Simulation summary

PBE0@PBE gives a carbon dioxide(0001) slab in No. 152 (film 7.7 angstroms in thickness) an electron affinity of 2.60 eV. DFT (PBE) gives an ordered Ga$_{0.8}$Al$_{0.2}$P(100) slab in No. 82 (film 17.4 angstroms in thickness) a surface energy of 1.12 J/m2. r2SCAN meta-GGA predicts that a neutral Ge interstitial in GeSi2N4 in Pm (42-atom cell, from the pure elements) (remark: doubtful: it includes the strain energy of another functional's geometry) has a defect formation energy of 5.86 eV. DFT (PBEsol) gives a w-boron nitride(11$\bar{2}$0) slab in No. 186 (film 10.2 angstroms in thickness) an electron affinity of 2.79 eV. When BN (cubic, F-43m) is measured, the electron affinity is -0.3 eV. r2SCAN meta-GGA predicts that C substituting for N (next to 1 Al and 3 In) in InAlN2 in R3m (1 in 14) (remark: doubtful) has a net spin moment of the cell of 1 μB. DFT (PBE) predicts that a $\mathrm{Se_{S}}$ center in a sheet of tantalum disulfide (on 1 of 24 sublattice sites) has a density of states within about 0.4 eV of the Fermi level of 0.444 states/eV per atom. DFT (PBE) predicts that a $\mathrm{V_{S}}^{×}$ center in a sheet of ordered SnSe$_{0.5}$S$_{1.5}$ (36-atom supercell) (remark: doubtful) has an ionization energy of 5.68 eV. HSE06@PBE gives a $\mathrm{Lu_{Ba}}$ center in ordered Ba$_{0.5}$Ca$_{0.5}$F$_2$ in No. 166 (on 1 of 4 sublattice sites) a theoretical widest gap near the Fermi level of 6.891 eV, a theoretical gap between filled and empty levels of 0.652 eV, a net spin moment of the cell of 1 μB and a largest spin moment on one atom of 0.032 μB. DFT (PBE) gives a $\mathrm{N_{O}}$ center in Li$_2$MnO$_2$ in No. 164 (N doping level: 25%) a theoretical widest gap near the Fermi level of 0.520 eV and a theoretical gap between filled and empty levels of 0.000 eV. rigid-ion Morse (force field) predicts that SiO2 in Pna21 (remark: doubtful) has a volume of 15.1 Å³/atom. When SiO2 (P3221) is measured, the volume is 12.58 Å³/atom (298 K, diffraction). DFT (PBE) predicts that a sheet of Mo2Se3Te in Cm (1 layer) (remark: doubtful) has an electron affinity of 3.53 eV. PET-MAD-S 1.6 (machine-learned potential) gives Pd4ZnAl in Pmn21 a shear modulus (Hill average) of 56.00 GPa and a Young's modulus (Hill average) of 149.6 GPa.